DFT results

- Au5Ag2 (space group C2/c), (001) surface, 14.9 Å film: GGA-PBEsol DOS within ~0.2 eV of EF 0.270 states/eV per atom
- Fe₂CoPtB₂(110) (space group Fmm2, #42), 7.4 Å film: GGA-PBEsol work function Φ 4.82 eV
- CaLaCo₄P₄ (space group P4/mmm, #123): SevenNet-0 (machine-learned potential) cell volume per atom 15.1 Å³/atom
- magnesium zirconium trioxide(112̄0) (space group R3̄, #148), 5.3 Å film: r²SCAN E_vac − E_VBM 7.03 eV
- BaLaZn₂Si₂(112̄0) (space group P3̄m1, #164), 6.4 Å film: GGA-PBEsol (remark: doubtful) DOS within ~0.2 eV of EF 0.714 states/eV per atom
- Cs₂RbMg₁₂As₉ (space group Cmmm, #65): GGA-PBEsol electron effective mass 0.34 mₑ
- YCu₄Zn₂(100) (space group I4/mmm, #139), 15.9 Å film: r²SCAN mean NN distance 2.480 Å, film thickness (nucleus to nucleus) 15.00 Å, shortest interatomic distance d_min 2.371 Å
- Pb₂GeBr₆ (space group P3̄1m, #162), nanosheet, 2 layers: SG4 electron affinity 3.99 eV
- Pt5NiCu4 (space group P4/mmm), (110) surface, 5.8 Å film: HSE magnetization M 0.24 μ_B/atom
- germanium(IV) selenide (space group Fdd2, #43), Re-on-Ge substitution (site 1 of 2), 1 in 12: DD-RSH-CAM calculated width of the largest electronic gap close to EF 1.759 eV, calculated HOMO-LUMO energy gap ΔEHL 1.759 eV, net spin magnetisation per cell 1 Bohr magnetons, largest local magnetic moment (spin contribution) 0.708 Bohr magnetons; vs expt.: undoped GeSe2 (amorphous, glass): optical gap = 2.24 eV (approximate)
- BST 50/50 (space group Fm3̄m, #225): SevenNet-l3i5 (machine-learned potential) (remark: doubtful: the cell and its end members may not have kept one structure) mixing enthalpy with respect to Pm3̄m SrTiO₃ and Pm3̄m BaTiO₃ 6.663 meV per atom
- Mg₃Cd₂ZnTe₆ (space group P4̄m2, #115), Bi-on-Te substitution (site 2 of 3), 1 in 24: r²SCAN (remark: doubtful) ΔE_sub 2.37 eV
- Pt₅Zn₃ (space group Cmmm, #65), Hg-on-Zn substitution (next to 8 Pt and 4 Zn), 16.7% Hg: GGA-PBEsol DOS within ~0.4 eV of EF 0.545 states/eV per atom
- Cd₄ZnSTe₄(100) (space group Imm2, #44), 6.7 Å film: GGA-PBEsol (remark: doubtful: the cells may differ in a second way, such as a distortion that only some of them made, so their differences needn't come from the stated change) calculated energy gap 1.24 eV
- Nb₄Rh₅As₅ (space group C2, #5), Fe-on-Rh substitution (7-fold site), 1 in 10: r²SCAN lattice constant a 13.11 Å, b lattice parameter 5.933 Å, c 9.283 Å, ⟨d⟩ from the doped site to its 7 NNs 2.471 Å, relative change in volume per atom -1.225 %
- Lu₄SnGe₃O₁₄ (space group R3̄m, #166): r²SCAN crystal density 8.471 g/cm³, mean NN distance 1.976 Å, lattice constant a 7.042 Å, c 17.26 Å, average distance between Sn and its 6 nearest neighbours 2.042 Å, average distance between Ge and its 6 nearest neighbours 1.903 Å
- TaSn2S4Se2 (space group P-3m1), Ga substituting for Sn, 1 in 8: rVV10 DOS within ~0.4 eV of EF 0.371 states/eV per atom
- δ-Al₃Ni₂, Ga-on-Ni substitution, 1 in 12: SevenNet-l3i5 (machine-learned potential) ΔE_sub 1.66 eV
- Ru₂Ir₂CuAl₃(101̄0) (space group R3̄m, #166), 6.1 Å film: SOGGA (remark: doubtful: it includes the strain energy of another functional's geometry) surface energy 3.02 J m-2
- CsSrBiBr6 (space group P312), (11-20) surface, 3.8 Å film: r²SCAN E_vac − E_VBM 6.57 eV
- SnGe2SiS8 (space group P2): GGA-PBEsol bulk modulus K 20 GPa
- V₂IrC(112̄0) (space group R3m, #160), 4.2 Å film: r²SCAN DOS within ~0.2 eV of EF 1.125 states/eV per atom
- InSeO₃F(001) (space group P1̄, #2), 13.1 Å film: GGA-PBEsol electron affinity 3.96 eV
- Y₈CTe₃S₃ (space group R3̄m, #166), neutral Te-on-Y antisite defect (5-fold site), 30-atom cell: GGA-PBEsol DOS within ~0.4 eV of EF 0.432 states/eV per atom
- MgSc₂Au₄Al (space group R3̄m, #166): r²SCAN+SOC DOS within ~0.4 eV of EF 0.424 states/eV per atom
- zirconium disulphide, nanosheet: HSE calculated width of the largest electronic gap close to EF 2.054 eV, calculated HOMO-LUMO energy gap ΔEHL 2.054 eV
- ZrRhGa(101̄0) (space group P6̄2m, #189), 18.7 Å film: HSE (remark: doubtful: it includes the strain energy of another functional's geometry) surface energy 2.12 J m-2
- InGa₂AsSb₂ (space group Pm, #6), neutral In vacancy defect (next to 1 As and 3 Sb), 24-atom cell, from the pure elements: r²SCAN+D3(BJ)-ATM (remark: doubtful) E_form 2.32 eV
- La₂Ir₃RhGe₄ (space group P4̄m2, #115), neutral Ir-on-Ge antisite defect (site 3 of 3), 30-atom cell: GGA-PBEsol DOS within ~0.4 eV of EF 0.551 states/eV per atom
- ε-indium(II) selenide: DD-RSH-CAM calculated width of the largest electronic gap close to EF 1.423 eV, calculated HOMO-LUMO energy gap ΔEHL 1.423 eV; vs expt.: band gap = 1.31 eV (4 K, near-band-edge photoluminescence peak)
- KAgF6 (space group R-3m), (11-20) surface, 7.7 Å film: r²SCAN surface energy 0.10 J m-2
- TiVO₄ (space group Pca2₁, #29): GGA-PBEsol heat of formation -2.74 eV per atom